Zn4SeTe3 [I-42m]; r²SCAN; theoretical band gap: 1.70 eV
Al<sub>3</sub>In<sub>3</sub>N<sub>4</sub>P<sub>2</sub> [P3m1]; r²SCAN; volume: 16.1 Å³ per atom
GeSb<sub>2</sub>SeTe<sub>3</sub> [Imm2]; AM05 (remark: doubtful: it includes the strain energy of another functional's geometry); energy of formation: -0.06 eV per atom
NiPdBaAs<sub>2</sub> [I-4m2]; MACE-MPA-0 (machine-learned potential); energy of formation: -0.67 eV per atom
SnZn<sub>2</sub>GeN<sub>4</sub> [Pc], ε<sub>biax</sub> = -1.5% in the (010) plane; GGA-PBE; volume: 12.6 Å³ per atom
Si<sub>3</sub>NbC<sub>4</sub> [Cmmm]; PET-OMat-S (machine-learned potential); bulk modulus: 222 GPa
Al<sub>4</sub>Te<sub>2</sub>SeS [Pm]; GGA-PBE; density: 3.371 g/cm³; mean distance to the nearest neighbour: 2.502 Å; lattice constant a: 6.155 Å; lattice constant b: 3.978 Å; lattice constant c: 9.540 Å; β of the conventional cell: 90.90 °
PbCdSSe [Pmm2]; GGA-PBEsol; volume: 31.3 Å³ per atom
Ga<sub>5</sub>In<sub>2</sub>As<sub>7</sub> [Cm], Cm site ordering, fraction of unlike pairs = 33%; MS2 (remark: doubtful: it includes the strain energy of another functional's geometry); energy of formation: -0.29 eV per atom
Al<sub>2</sub>GaIn<sub>3</sub>N<sub>6</sub> [P3m1], ε<sub>biax</sub> = +2.4% in the (11-20) plane; vdW-DF-C09; theoretical smallest direct gap: 0.349 eV
RuPt<sub>2</sub>CoSi<sub>4</sub> [Pm], pressurized to 6 GPa; r²SCAN; lattice constant a: 5.394 Å; lattice constant b: 3.272 Å; lattice constant c: 6.085 Å; density: 10.24 g/cm³; mean distance to the nearest neighbour: 2.332 Å; shortest distance from Si to its first shell of neighbours: 2.274 Å
wurtzite InN [P6<sub>3</sub>mc], -2.25% biaxial strain in (10-10), no Poisson relaxation; PET-MAD-S 1.6+D3(BJ) (machine-learned potential) (remark: without LO-TO splitting); top optical phonon: 612 cm⁻¹ [experiment: InN (F-43m): highest zone-centre phonon 457 cm⁻¹ (film, Raman scattering)]
YSc4N5 [I4/m], +2% biaxial strain in the (110) plane, other dimensions held; GGA-PBEsol; mean distance to the nearest neighbour: 2.228 Å; shortest distance from Sc to its first shell of neighbours: 2.198 Å; longest distance from Sc to its first shell of neighbours: 2.340 Å
NbLa<sub>3</sub>O<sub>7</sub> [Cmcm]; r²SCAN; lattice constant a: 11.18 Å; lattice constant b: 7.556 Å; lattice constant c: 7.778 Å; density: 6.282 g/cm³; mean distance to the nearest neighbour: 2.159 Å; shortest distance from O to its first shell of neighbours: 1.992 Å [experiment: a = 11.167, b = 7.629, c = 7.753 Å (diffraction, on the paper's own axes)]
ZnCd<sub>3</sub>S<sub>4</sub> [P3m1]; GGA-PBE; mean electron mass: 0.13 electron masses
rock-salt LiCl [Fm-3m]; HSE06@PBE; theoretical band gap: 7.76 eV [experiment: optical gap 8.6 eV (lowest absorption peak)]
CrNaSe<sub>2</sub> [R-3m], ε<sub>biax</sub> = +3% in the (0001) plane; r²SCAN; lattice constant a: 3.871 Å; lattice constant c: 19.82 Å; density: 4.513 g/cm³; mean distance to the nearest neighbour: 2.696 Å; shortest distance from Se to its first shell of neighbours: 2.601 Å; longest distance from Se to its first shell of neighbours: 2.601 Å [experiment: unstrained CrNaSe2 (R-3m): a = 3.732 Å]
bcc Nb, pressurized to 12 GPa; GGA-PBEsol; lattice constant a: 3.205 Å; density: 9.370 g/cm³; mean distance to the nearest neighbour: 2.776 Å; shortest distance from Nb to its first shell of neighbours: 2.776 Å; longest distance from Nb to its first shell of neighbours: 2.776 Å; change in volume: -5.548 % [experiment: Nb (Im-3m) at ambient pressure: a = 3.3 Å (293 K, X-ray diffraction); Nb (bc cubic, Im-3m) at ambient pressure: density 8.57 g/cm³ (293 K)]
Ba<sub>2</sub>CsAsBr<sub>2</sub> [P-6m2]; GGA-PBEsol; elastic constant C33: 42.24 GPa; elastic constant C44: 11.97 GPa
Zn<sub>2</sub>SSe [P3m1]; r²SCAN; volume: 21.1 Å³ per atom
CsAuCuCl3 [Ama2]; r²SCAN; volume: 28.9 Å³ per atom
SnSi<sub>2</sub> [P6/mmm]; PW91; energy of formation: 0.45 eV per atom
RuSe2 [Pa-3]; LDA; volume: 17.4 Å³ per atom [experiment: volume 17.42 Å³/atom (diffraction)]
PbSi<sub>4</sub>CGe<sub>4</sub> [R3m]; PBE+rVV10L; volume: 21.1 Å³ per atom